DFT results

Q: What does DFT (PBEsol) give for GeHfO4 (P-42_1m)?
A: The single-crystal elastic constant C13 is 155.9 GPa, the single-crystal elastic constant C33 is 477.3 GPa, the single-crystal elastic constant C44 is 117.1 GPa, the Hill-averaged Poisson ratio is 0.279, the speed of sound (longitudinal, polycrystalline) is 6.861 km/s and the vt (polycrystal) is 3.799 km/s.

Task: estimate the PET-OMat-S (machine-learned potential) result for intermetallic Fe5Ni (C2/m) (uniaxial [010] strain of +2.4%, laterally clamped).
Answer: strain energy 3.943 meV per atom and uniaxial stress (+ tensile, − compressive) 4.458 GPa

Q: What does RPBE give for intermetallic Ba6AgIn (P-6m2) (1.5 GPa)?
A: The calculated energy gap is 0.0 eV.

Q: What does DFT-LDA give for europium digermanide (P6/mmm) (+1% biaxial strain parallel to (0001))?
A: The relative change in the (0001) interplanar spacing is -0.574 %.

Q: What does RPBE give for vanadium monoxide (I4/mmm) (4 GPa)?
A: The near-Fermi-level density of states (DOS, window half-width ≈ 0.4 eV) is 0.494 states/eV per atom and the max. atomic spin moment ms is 2.009 Bohr magnetons.

Q: What does PBE0 give for hafnia (I4_1/amd) (in the TiO2 lattice)?
A: The calculated direct gap Eg,dir is 7.144 eV.
When unstrained HfO2 (monoclinic, P21/c) is measured, the smallest direct gap is 5.61 eV (powder, 300 K, diffuse reflectance).

Q: What does rev-vdW-DF2 give for Mo3S2Te6V (Pmm2) (+3% biaxial strain parallel to (010)) (remark: doubtful)?
A: The strain energy is 18.38 meV per atom.

Task: estimate the DFT (PBEsol) result for Mg10AlAs (magnesium aluminum arsenide) (Amm2) (under uniaxial strain of -1.2% in the [010] direction).
Answer: lattice constant a 10.20 angstrom, length of lattice vector b 3.147 angstrom, c-axis length 15.74 angstrom, ρ 2.267 g/cm^3, mean NN distance 2.991 angstrom and minimum first-shell coordination distance d_min of Mg 2.899 angstrom